First-principles data

* tetragonal AlHg$_3$La [I4mm], (001)-plane biaxial strain: -0.5%: HSEsol calculated E$_{gap}$ 0.00 eV
* rhombohedral AlNaO$_6$Pb$_2$ [R3]: MACE-MPA-0 (machine-learned potential) ΔH$_f$ -1.64 eV per atom
* tetragonal ClFRb [I4/mmm]: PBEsol average volume per atom 24.3 Å³/atom
* tetragonal rubidium orthovanadate [I$\bar{4}$2m]: r²SCAN lowest optical-branch frequency at the BZ center (negative for an imaginary mode) 15.41 cm^-1, direction-averaged optical dielectric constant 2.555, orientationally averaged refractive index in the long-wavelength limit 1.598, Δn (n$_e$ − n$_o$) 0.000
* monoclinic Ca$_4$I$_2$STe [P2/m], in the Ba$_4$TeSI$_2$ lattice: PET-OMat-S (machine-learned potential) lowest optical-branch frequency at the BZ center (negative for an imaginary mode) -63.98 cm^-1
* tetragonal Au$_2$CaIn$_2$ [I4/mmm]: LDA (VWN) electronic density of states near the Fermi level (within about 0.2 eV) 0.501 states/eV per atom
* tetragonal Cd$_2$Hg$_2$MgTe$_5$ [I$\bar{4}$m2]: PET-MAD-S 1.6 (machine-learned potential) (remark: without LO-TO splitting) highest Γ-point phonon frequency 266 cm^-1
* TaTi2SiC4 [P3m1], -0.8% uniaxial strain along [0001]: HSE06 (remark: without LO-TO splitting) highest Γ-point phonon frequency 780 cm^-1
* monoclinic BiLuO$_6$Sr$_2$ [C2/m]: r²SCAN (remark: doubtful) m$_e$* 0.50 m0
* orthorhombic Ba$_6$CdIn$_3$Na$_2$ [Immm]: r²SCAN (remark: doubtful: it includes the strain energy of another functional's geometry) mixing energy relative to Ba$_2$CdIn and Ba$_2$NaIn in the Fm$\bar{3}$m structure -8.711 meV atom⁻¹
* NaMg4Sb3 [P4/mmm], at 2 GPa: HISS+SOC lowest optical-branch frequency at the BZ center (negative for an imaginary mode) -33.90 cm^-1
* D022 Pd$_3$Ta [I4/mmm], [100] axis strained uniaxially by +2.4%: WC electronic density of states near the Fermi level (within about 0.2 eV) 0.374 states/eV per atom, avg. Fermi velocity v$_F$ 5.150 10⁵ m/s
* monoclinic BaCdH$_6$Ru [Cm]: MS2 (remark: doubtful: it includes the strain energy of another functional's geometry) ΔH$_f$ -0.29 eV per atom
* rhombohedral Hg$_4$MgSeTe$_4$ [R3m]: PET-OMAD-S (machine-learned potential) ΔH$_f$ -0.29 eV per atom
* RbTlSn2Cl6 [R3]: HSE06 average volume per atom 36.3 Å³/atom
* tetragonal GaScZn$_2$ [P4/mmm]: optB86b-vdW calculated E$_{gap}$ 0.00 eV
* cubic CuGaMgPd [F$\bar{4}$3m]: SG4 lowest optical-branch frequency at the BZ center (negative for an imaginary mode) 111.7 cm^-1
* hexagonal HLaS [P6$_3$/mmc]: PBEsol m$_e$* 0.41 m0
* hexagonal CoRuTa [P6$_3$/mmc], [0001] axis strained uniaxially by +1.5%: r²SCAN unit-cell edge length a 4.208 Å, cell parameter along the c axis 5.363 Å, ρ 13.77 g/cc, mean nearest-neighbour distance 2.513 Å, minimum distance from Co to its nearest neighbors 2.430 Å, distance from cobalt to the furthest atom in its first coordination sphere 2.775 Å
* orthorhombic IrTi$_3$ [Immm]: r²SCAN average volume per atom 15.6 Å³/atom; vs observed: IrTi3 (Pm-3n): volume = 15.71 Å³/atom (diffraction)
* rhombohedral Al$_3$PtTi$_2$ [R$\bar{3}$m]: SevenNet-0 (machine-learned potential) c$_{44}$ 55.89 GPa, VRH Poisson's ratio 0.324, longitudinal sound velocity v$_l$ (polycrystalline) 5.798 km s⁻¹, aggregate shear-wave velocity V$_S$ 2.960 km s⁻¹, elastic-constant Debye temperature T$_D$ 393.6 K
* rhombohedral B$_2$Ga$_2$N$_3$Sb [R3m]: HSEsol electronic density of states near the Fermi level (within about 0.2 eV) 0.103 states/eV per atom
* trigonal C$_5$Si$_3$Ti$_2$ [P3m1]: HSE06 average volume per atom 11.3 Å³/atom
* monoclinic Ba$_2$CaF$_6$Sr$_3$ [C2/m]: optPBE-vdW ΔH$_f$ -3.01 eV per atom
* tetragonal Ge$_4$Hf$_3$Sb$_4$Zr [I4mm], under 1 GPa pressure: r²SCAN (remark: without LO-TO splitting) highest Γ-point phonon frequency 219 cm^-1
* MgCdV2O7 [C2]: PBEsol ΔH$_f$ -2.30 eV per atom
* trigonal CCa$_2$F$_2$N$_2$ [P$\bar{3}$m1]: PBEsol G$_{Hill}$ 20.99 GPa, isotropic Young's modulus in the Voigt–Reuss–Hill (VRH) scheme 57.89 GPa, c$_{11}$ 115.4 GPa, c$_{12}$ 48.82 GPa, c$_{13}$ 61.84 GPa
* trigonal Ge$_2$LaPt$_2$Zr [P$\bar{3}$m1]: HSE06 lowest optical-branch frequency at the BZ center (negative for an imaginary mode) -85.81 cm^-1
* trigonal lead selenide [P3m1]: r2SCAN+rVV10 ρ 7.741 g/cc, mean nearest-neighbour distance 2.889 Å, unit-cell edge length a 4.147 Å, cell parameter along the c axis 4.122 Å, mean distance d$_{avg}$ of the 3 nearest atoms from the Pb site 2.889 Å; vs observed: PbSe (Fm-3m): density = 8.1 g/cm³ (300 K)
* rhombohedral GeSb$_2$Se$_2$Te$_2$ [R$\bar{3}$m], (10$\bar{1}$0)-plane biaxial strain: -1%: r²SCAN average volume per atom 27.0 Å³/atom
* rhombohedral CdF$_6$Ir [R$\bar{3}$]: SevenNet-l3i5 (machine-learned potential) (remark: without LO-TO splitting) highest Γ-point phonon frequency 595 cm^-1
* rutile tungsten dioxide [P4$_2$/mnm]: PBEsol average volume per atom 10.9 Å³/atom; vs observed: WO2 (P21/c): volume = 11.09 Å³/atom (diffraction)